Computed values

mBEEF gives Ti2NbMoS8 (Pmm2) (-1% uniaxial strain along [100]) a density of states within about 0.4 eV of the Fermi level of 0.333 states/eV per atom.
vdW-DF-C09 gives brannerite-type ZnV2O6 (C2/m) ((010) in-plane biaxial strain of -1.5%) a calculated smallest direct gap of 2.242 eV. In experiments on unstrained ZnV2O6 (C2/m), the smallest direct gap is 2.6 eV (powder, diffuse reflectance).
BEEF-vdW predicts that Mo2Se3Te (P-1) (P-1 order with 41% unlike pairs) (remark: doubtful: it includes the strain energy of another functional's geometry) has a formation energy of -0.45 eV per atom.
HSE06 hybrid DFT predicts that velikite (Cu2HgSnS4) has a calculated band gap of 0.74 eV. Experimentally, it has a band gap of 0.83 eV (powder, UV/Vis/NIR diffuse reflectance).
DFT-LDA gives C3HClTe3 (P21/c) (external pressure of 6 GPa) a hole mass (harmonic mean over directions) of 0.883 m_e.
rVV10 predicts that Pb4H6Cl10Si4 (P-1) (external pressure of 1.5 GPa) has an electron effective mass of 0.50 electron masses.
HSE06+D3 predicts that C7H4Br2O (P21/m) (ε_biax = +3% in the (010) plane, all other strains zero) has a calculated smallest direct gap of 3.167 eV, an energy relative to the unstrained cell of 1.426 meV/atom and a mean in-plane stress, positive in tension of 0.622 GPa.
r2SCAN meta-GGA predicts that Ba4Hf3O10 (barium hafnium oxide) (I4/mmm) has a volume of 15.3 Å³ per atom.
HSE06 hybrid DFT predicts that CaYLi2Ga2 intermetallic (P-3m1) has a formation energy of -0.37 eV per atom.
mTASK gives Fr4Mg2Se3S (Cm) a calculated band gap of 5.24 eV.
GGA-PBEsol predicts that NaAgS (sodium silver sulfide) (Cmme) has an electron effective mass of 0.37 electron masses.
GGA-PBEsol gives CsH5P2O8 (P-1) ((100) in-plane biaxial strain of -1.5%) (remark: doubtful) a hole mass (harmonic mean over directions) of 8.240 m_e.
r2SCAN meta-GGA predicts that TaNbIr6 (P-6m2) has a lattice constant a of 5.550 Å, a lattice constant c of 4.463 Å, a density of 19.91 g/cm³ and a mean distance to the nearest neighbour of 2.739 Å.
r²SCAN+rVV10 predicts that Sr2NiPt3Si4 (strontium nickel platinum silicide) (P-4m2) has a density of states within about 0.2 eV of the Fermi level of 0.458 states/eV per atom.
GGA-PBEsol gives Ba3Cu2P4 (barium copper phosphide) (C2/m) (at the lattice parameters of Ba3Ag2P4) a calculated band gap of 0.00 eV.
MACE-MPA-0 (machine-learned potential) predicts that Ta2In3 intermetallic (P4/m) (remark: without LO-TO splitting) has a highest zone-center phonon of 161 cm⁻¹.